First-principles data

Experimentally, unstrained Si (diamond structure, Fd-3m) has a band gap of 1.12 eV. When Si in C2/m (+0.8% biaxial strain in the (001) plane) is calculated with GFN1-xTB (tight binding), the calculated band gap is 0.4 eV.
When In2GaAl5N8 in P3m1 (-0.8% biaxial strain in the (0001) plane) is calculated with HSE06@PBE, the calculated band gap is 2.0 eV.
When monoclinic PtCrS<sub>4</sub> in P2/m (+3% biaxial strain in the (100) plane) is calculated with DFT (LDA), the calculated band gap is 0.0 eV.
When unstrained LaNi5 (Haucke compound, P6/mmm) is measured, the band gap is 0 eV (a metal, no gap). When CaCu5-type LaNi5 in P6/mmm (-0.8% biaxial strain in the (0001) plane) is calculated with WC, the calculated band gap is 0.0 eV.
When As2SiO5 in Cmc21 (on the lattice of Sb2SiO5) is calculated with PBE0@PBE, the calculated band gap is 5.5 eV.
When rhombohedral AlYO<sub>3</sub> in R-3 (+1.5% biaxial strain in the (0001) plane) is calculated with DFT-PBEsol, the calculated band gap is 4.6 eV.
We ran DFT-r2SCAN on Ti3NiSi4 in Pm (-1.5% uniaxial strain along [001]) and found that its calculated band gap is 0.0 eV.
We ran GW (G0W0@PBE) on cubic SrF2 in Fm-3m (at 6 GPa) and found that its calculated band gap is 10.3 eV.
When tetragonal ZrSrO<sub>3</sub> is calculated with PBE0@PBE, the calculated band gap is 6.4 eV.
We ran B3PW91 on monoclinic PbSnSSe in Pm (-1.5% uniaxial strain along [010]) and found that its calculated band gap is 1.4 eV.
We ran HSE06@PBE on monoclinic AlGaN<sub>2</sub> in Cm (+1.2% biaxial strain in the (001) plane) and found that its calculated band gap is 3.9 eV.
We ran DFT (LDA) on rhombohedral Zn<sub>7</sub>MgO<sub>8</sub> in R3m and found that its calculated band gap is 0.7 eV.
We ran PW91 on Mg3Cd4HgS8 in Pm (on the lattice of Mg3Cd4HgSe8) and found that its calculated band gap is 1.1 eV.
When Mo6PtAl in Pm-3 (+0.8% biaxial strain in the (110) plane) is calculated with DFT-PBEsol, the calculated band gap is 0.0 eV.
When monoclinic Co<sub>2</sub>FeCrN<sub>4</sub> in Cm (-1.5% biaxial strain in the (001) plane) is calculated with DFT-r2SCAN, the calculated band gap is 0.0 eV.
We ran DFT-PBEsol on tetragonal SnHgAu<sub>2</sub>Se<sub>4</sub> in I-42m and found that its calculated band gap is 0.0 eV.
We ran DFT (LDA) on orthorhombic Fe<sub>2</sub>SiO<sub>4</sub> in Fmm2 (+6.75% shear strain between [010] and [100]) and found that its calculated band gap is 0.0 eV.
When trigonal Ni<sub>2</sub>Co in P-3m1 (+6.75% shear strain between [1-100] and [0001]) is calculated with r²SCAN+rVV10, the calculated band gap is 0.0 eV.
When Si6CSn5 in Cm (+2.4% uniaxial strain along [100], other dimensions held) is calculated with DFT-PBE, the calculated band gap is 0.0 eV.
When TaNb2P3 in P-3m1 is calculated with LDA (VWN), the calculated band gap is 0.0 eV.
When monoclinic CuLaS<sub>2</sub> in P2<sub>1</sub>/c is calculated with DFT-PBE, the calculated band gap is 1.3 eV.
In experiments on Nb2O5 (phase not stated), the band gap is 3.4 eV (approximate). When monoclinic Nb<sub>2</sub>O<sub>5</sub> in P2<sub>1</sub>/m is calculated with PBE+D3(BJ), the calculated band gap is 2.7 eV.
When Ta2VMn in P2/m (+1% biaxial strain in the (001) plane) is calculated with vdW-DF-cx, the calculated band gap is 0.0 eV.
When trigonal VNb<sub>2</sub>Ta<sub>3</sub>N<sub>6</sub> in P3 (-1.2% biaxial strain in the (0001) plane) is calculated with DFT (LDA), the calculated band gap is 0.0 eV.
We ran HSEsol on rhombohedral NaH<sub>6</sub>TeO<sub>6</sub>F in R3 and found that its calculated band gap is 5.2 eV.
We ran GW (G0W0@PBE) on GeHfO4 in Cmmm and found that its calculated band gap is 3.1 eV.
In the lab, ZnS0.4Se0.6 (alloy, F-43m) shows a band gap of 2.83 eV (film, optical transmittance). When tetragonal Zn<sub>5</sub>S<sub>2</sub>Se<sub>3</sub> in I-4m2 (+1% biaxial strain in the (100) plane) is calculated with DFT-HSE06, the calculated band gap is 2.4 eV.
When orthorhombic Sn<sub>2</sub>SbS<sub>2</sub>Br<sub>3</sub> in Cmc2<sub>1</sub> is calculated with HSE06@PBE, the calculated band gap is 1.4 eV.
As measured, Pb0.5Sr0.5TiO3 (alloy) has an optical gap of 3.55 eV (film). When SrPbTi2O6 in P4mm is calculated with GW (G0W0@PBE), the calculated band gap is 3.3 eV.
When TiAsCl in P3m1 (-1% biaxial strain in the (0001) plane) is calculated with PBEsol0, the calculated band gap is 1.7 eV.
When monoclinic GeSiO<sub>4</sub> in C2 (+1.5% biaxial strain in the (001) plane, other dimensions held) is calculated with DFT-PBEsol, the calculated band gap is 3.8 eV.
We ran PBE+D3(BJ) on trigonal Mg<sub>2</sub>AsCl in P3m1 (+1.2% biaxial strain in the (0001) plane) and found that its calculated band gap is 1.4 eV.